With B3LYP, we obtain for CsGeSe4Sm [P2_12_12_1] (remark: 4f levels left out) a computed bandgap energy of 2.9 eV. When it is measured, the band gap is 2.2 eV (orthorhombic).
With revPBE+D3, we obtain for Sn2Ta2O7 [Fd-3m] a heat of formation of -2.1 eV/atom.
Calculations on La3CuO2S3 [Pnma] with PBEsol yield an a of 13.887 Å, a lattice constant b of 3.892 Å and a unit-cell parameter c of 12.376 Å. As measured, La3CuO2S3 (Pnma) has a = 14.032, b = 3.934, c = 12.521 Å (diffraction, on the paper's own axes).
Calculations on Ti4O7 [P-1] with B3LYP yield a heat of formation of -3.3 eV/atom. Experimentally, Ti4O7 (P-1) has a formation enthalpy of -3389.6 kJ/mol (298 K).